MACE-MPA-0+D3(BJ) (machine-learned potential) run on In7BP6As2 [Pm] finished: cell volume per atom = 25 A^3/atom
DFT (PBE) run on rhombohedral Ru4CSi3 [No. 146] finished: cell volume per atom = 13 A^3/atom
DFT (PBE) run on CrFeAs [P-62m] (remark: not the ground state) finished: cell volume per atom = 13 A^3/atom
Stillinger-Weber (force field) run on rhombohedral Cd3Zn2S5 [No. 160], +2% uniaxial strain along [11-20] finished: cell volume per atom = 23 A^3/atom
PET-MAD-S 1.6 (machine-learned potential) run on orthorhombic InGaAlP3 [No. 44] finished: cell volume per atom = 22 A^3/atom
DFT-LDA run on trigonal Te [P3121] finished: cell volume per atom = 31 A^3/atom [expt.: volume = 33.77 Å³/atom (diffraction)]
DFT (PBE) run on AuCuBr2 [R3m], at 1.5 GPa finished: cell volume per atom = 25 A^3/atom
GFN1-xTB (tight binding) run on trigonal GaB3N3P [No. 156] finished: cell volume per atom = 12 A^3/atom
MACE-MPA-0 (machine-learned potential) run on orthorhombic PtNi5 [No. 65], -1% uniaxial strain along [001] finished: cell volume per atom = 12 A^3/atom
GFN1-xTB (tight binding) run on monoclinic GaAlAs2 [No. 8], +2% biaxial strain in the (001) plane finished: cell volume per atom = 23 A^3/atom
DFT (PBE) run on Ta4WC5 [R-3m], +1.5% biaxial strain in the (0001) plane finished: cell volume per atom = 11 A^3/atom
r2SCAN meta-GGA run on hexagonal GaNbGe2 [No. 186] finished: cell volume per atom = 19 A^3/atom